orthorhombic NaAgSb2 (Pna2_1, no. 33)
functional: HSE06
formation enthalpy: -0.22 eV atom⁻¹

tetragonal W5Al3 (P4/mmm, no. 123)
functional: r2SCAN
mean atomic volume: 15.4 Å³ per atom

tetragonal Sc2TiN3 (I4/mmm, no. 139)
functional: r2SCAN
ρel-ph (T = 300 K, lowest-resistivity direction): 14.80 μΩ·cm

cubic LiTi6N8 (Fm-3m, no. 225)
functional: r2SCAN, for the best-conducting or the mean polarisation
energy of the first plasmon for the polarisation of highest conductivity or averaged over polarisations: 1.28 eV

BiIn2S4 (P4/nnc)
functional: r2SCAN
bulk modulus B: 19 GPa

monoclinic NiCoO2 (P2_1/m, no. 11)
functional: r2SCAN
formation enthalpy: -1.08 eV atom⁻¹

tetragonal Ba5Sn3 (I4/mcm, no. 140), (1 1 2) facet
functional: r2SCAN
valence band maximum below the vacuum level: 1.97 eV

tetragonal vanadium oxysulfate (P4, no. 75)
functional: r2SCAN+U
largest atom-resolved magnetic moment: 0.73 Bohr magnetons
volume magnetization μ0M: 0.15 T
energy of the lowest non-ferromagnetic order relative to the ferromagnetic state: 1 meV per magnetic atom

Pd3Pb2Sb (P63/mmc)
functional: r2SCAN
formation enthalpy: -0.33 eV atom⁻¹

cubic LiIn2S4 (Fd-3m, no. 227)
functional: r2SCAN+rVV10
formation enthalpy: -0.78 eV atom⁻¹

tetragonal Mn2Ni8Ga3Al2Si (P4mm, no. 99)
functional: r2SCAN
calculated energy gap: 0.00 eV

monoclinic HfTeSe (P2/m, no. 10)
functional: r2SCAN
magnetic moment: 0.00 μB/atom

h-boron nitride
functional: r2SCAN+rVV10
calculated Eg^dir: 5.17 eV
lab value: BN (hexagonal (layered), P63/mmc): smallest direct gap = 6.42 eV (film, 300 K, photocurrent excitation spectroscopy)

AlSbO4 (P2/c)
functional: r2SCAN, quasi-harmonic to first order
mean linear thermal expansion coefficient at room temperature from r2SCAN: 4.8 ×10⁻⁶ K⁻¹
linear thermal expansivity α averaged from 300 K to 1000 K using the r2SCAN meta-GGA: 6.5 ×10⁻⁶ K⁻¹
r2SCAN-calculated mean Grüneisen constant at room temperature: 1.11
thermal pressure coefficient αK_T at room temperature calculated with r²SCAN: 3.10 MPa/K

tetragonal Pa2BeB10 (I4/mmm, no. 139)
functional: r2SCAN
formation enthalpy: -0.49 eV atom⁻¹

Ta3Bi (Pm-3n)
functional: r2SCAN+rVV10
mean atomic volume: 18.9 Å³ per atom

orthorhombic Nb2Ni (Fmmm, no. 69), (1 1 5) facet, no spin
functional: r2SCAN
electron work function: 4.21 eV

tetragonal LaMgTaO5 (P4/nmm, no. 129)
functional: HSE06
calculated Eg^dir: 4.54 eV
calculated Eg (with SOC): 4.52 eV

2H-barium nickelate (P6_3/mmc, no. 194)
functional: r2SCAN+U
mass per unit volume: 6.13 g/cm³

cubic Tl3Ti(AsO4)3 (P2_13, no. 198)
functional: HSE06
calculated Eg^dir: 3.41 eV

monoclinic LuAgV2Te4 (P2_1/m, no. 11)
functional: r2SCAN
calculated energy gap: 1.31 eV

cubic BeB7P8 (F-43m, no. 216)
functional: r2SCAN
shear modulus: 118 GPa
elastic modulus: 283 GPa

ZnBe2O3 (I-4m2), temperature: 300
functional: Boltzmann equation in r2SCAN
average lattice thermal conductivity at room temperature (r2SCAN): 46.6 W m-1 K-1
minimum over directions of the lattice thermal conductivity κl at room temperature from r2SCAN Boltzmann transport: 27.12 W m-1 K-1
lattice thermal conductivity anisotropy ratio κ_max/κ_min at room temperature (BTE, r2SCAN): 2.08
average relative linewidth ⟨Γ/ω⟩ at room temperature from the r2SCAN phonon Boltzmann equation: 0.62 %
fractional contribution of intermode tunnelling to κph at room temperature from the phonon Boltzmann equation in r2SCAN: 0.41 %

Li5BaYHgSb4 (P3m1), (11-20) surface
functional: r2SCAN
surface energy σ: 0.60 J m-2